{"formula": "CuW", "sg": "P4/nmm", "case": "(100)-plane biaxial strain: +0.8%", "xc": "PET-MAD-S 1.6 (machine-learned potential)", "cell volume per atom [Å³ per atom]": 14.2}
{"formula": "FeCo2CSn", "sg": "P4/mmm", "xc": "PET-OMat-S (machine-learned potential)", "cell volume per atom [Å³ per atom]": 11.3}
{"formula": "Nb3Zr2C2N3", "sg": "R3m", "case": "pressure: 6 GPa", "xc": "PBEsol", "cell volume per atom [Å³ per atom]": 11.0}
{"formula": "Ta2CN", "sg": "P4/nmm", "case": "+1% biaxial strain in the (100) plane", "xc": "SevenNet-0 (machine-learned potential)", "cell volume per atom [Å³ per atom]": 11.2}
{"formula": "Ni6ScAsP3", "sg": "P-6m2", "case": "under uniaxial strain of -1.2% in the [0001] direction", "xc": "WC", "cell volume per atom [Å³ per atom]": 12.2}
{"formula": "orthorhombic tridymite (SiO2)", "sg": "C222_1", "case": "(100)-plane biaxial strain: +2%", "xc": "non-SCC DFTB (tight binding)", "cell volume per atom [Å³ per atom]": 14.6, "measured": "unstrained SiO2 (C2221): volume 15.08 Å³/atom (diffraction)"}
{"formula": "Hf3TiO8", "sg": "P-4m2", "xc": "PBEsol", "cell volume per atom [Å³ per atom]": 10.5}
{"formula": "PbGe", "sg": "F-43m", "xc": "PBE", "cell volume per atom [Å³ per atom]": 33.2}
{"formula": "ZrSiS", "sg": "P4/nmm", "case": "+0.8% biaxial strain in the (110) plane", "xc": "PBEsol", "cell volume per atom [Å³ per atom]": 16.8, "measured": "unstrained ZrSiS (P4/nmm): volume 16.86 Å³/atom (diffraction)"}
{"formula": "PaNa3F8", "sg": "I4/mmm", "xc": "PBEsol", "cell volume per atom [Å³ per atom]": 13.5, "measured": "volume 13.38 Å³/atom (100 K, diffraction)"}
{"formula": "GaIn2ScO6", "sg": "R3", "case": "(0001)-plane biaxial strain: -3.6%", "xc": "PBE", "cell volume per atom [Å³ per atom]": 11.6}
{"formula": "W3Re", "sg": "Immm", "case": "+1.5% uniaxial strain along [001]", "xc": "PBEsol", "cell volume per atom [Å³ per atom]": 15.5}
{"formula": "Ni3Co", "sg": "Cmmm", "case": "(001)-plane biaxial strain: +2%", "xc": "PBEsol", "cell volume per atom [Å³ per atom]": 10.7}
{"formula": "Fe2Cr", "sg": "Fmmm", "case": "(001)-plane biaxial strain: +0.5%", "xc": "MEAM (force field)", "cell volume per atom [Å³ per atom]": 11.9}
{"formula": "ordered Sn0.25Ge0.25Si0.5O2", "sg": "Pm", "case": "(010)-plane biaxial strain: +1%", "xc": "rigid-ion Morse (force field)", "cell volume per atom [Å³ per atom]": 9.6}
{"formula": "Al3PAsSb", "sg": "P3m1", "xc": "PBEsol+D3(BJ)", "cell volume per atom [Å³ per atom]": 23.4}